Formula; Symmetry; Case; Theory; Remark; Result; expt.
Ag5CuSn2; #25; -2% biaxial strain in the (100) plane; PET-OMAD-S (machine-learned potential); -; "strain energy 5.210 meV per atom; half-trace of the in-plane stress tensor (compression negative) -2.691 GPa"; -
In6Se7; #11; at 6 GPa; GGA-PBEsol; -; "lattice parameter a 9.117 Å; lattice constant b 3.922 Å; c-axis lattice parameter 16.80 Å; mass density 7.002 g/cm³; average nearest-neighbor distance ⟨dNN⟩ 2.682 Å; average first-shell bond length around the Se site 2.800 Å"; In6Se7 (P21/m): a = 9.433 Å (on the paper's own axes)
CdS; P63/mmc; +2% uniaxial strain along [11-20]; GGA-PBEsol; without LO-TO splitting; highest phonon wavenumber at q = 0 (without LO–TO splitting) 262 1/cm; CdS (F-43m): highest zone-centre phonon 246 cm⁻¹ (film, 4.1 nm, 100 K, in situ resonant Raman)
Ta2O5; #8; +0.8% uniaxial strain along [001]; GGA-PBE; -; calculated smallest direct gap 3.108 eV; unstrained Ta2O5 (Amm2): band gap 4.0 eV (powder, diffuse reflectance)